Simulation summary

DFT (PBEsol) predicts that Al2 C1 S1 (11-20) [R-3m] (thickness t = 9.6 Å) (remark: doubtful: it includes the strain energy of another functional's geometry) has a surface energy of 1.68 J/m2.
DFT (PBE) predicts that Al1 As1 (110) (thickness t = 10.1 Å) has a surface energy of 0.71 J/m2.
Experimentally, GaP (F-43m) has a volume of 20.24 Å³/atom (diffraction). PBEsol+D3 gives zinc-blende GaP [F-43m] a volume of 20.1 Å³/atom.
DFT (PBE) predicts that TaMoCo2 [Cmmm] has a density of states within about 0.4 eV of the Fermi level of 0.947 states/eV per atom.